Task: estimate the r2SCAN result for BiAl(BO₃)₂ (R-3).
Answer: energy of formation -2.48 eV/atom

Q: What does HSE06 give for X1-Y₂SiO₅?
A: The energy of formation is -3.50 eV/atom.
As measured, Y2SiO5 (C2/c) has a formation enthalpy of -2868 kJ/mol (high-temperature drop solution calorimetry).